First-principles data

Q: What does PW91 give for the (100) surface of MgZnO2 (space group Pmn21) (8.2 Å film)?
A: The ionization energy is 5.7 eV.

Q: What does r²SCAN give for the (010) Zn₂BeS₂Se surface (space group Imm2, #44) (5.6 Å film)?
A: The ionization energy is 5.9 eV.

Q: What does PBE give for the (112̄0) In₅NP₂As₂ surface (space group R3m, #160) (6.2 Å film)?
A: The ionization energy is 5.0 eV.

Task: estimate the PBE+U result for the (001) huebnerite WMnO₄ surface (10.0 Å film).
Answer: ionization energy 6.1 eV

Task: estimate the RPBE result for the (100) Si₅C₃Ge₂ surface (space group C2, #5) (7.6 Å film).
Answer: ionization energy 4.2 eV

Task: estimate the PW91 result for a (001)-oriented surface of TiO₂(B) (space group C2/m, #12) (18.8 Å film).
Answer: ionization energy 6.8 eV
In the lab, TiO2 (P42/mnm) shows an ionisation energy of 7.57 eV (single crystal, (001) face, UPS work function plus XPS valence-band edge).

Q: What does PBE+D3(BJ) give for the (100) surface of Li2Sr2CTe (space group Pmn21) (6.2 Å film)?
A: The ionization energy is 2.9 eV.

Task: estimate the PBE+D3(BJ) result for a sheet of InTe (space group R3m) (1 layer).
Answer: ionization energy 5.5 eV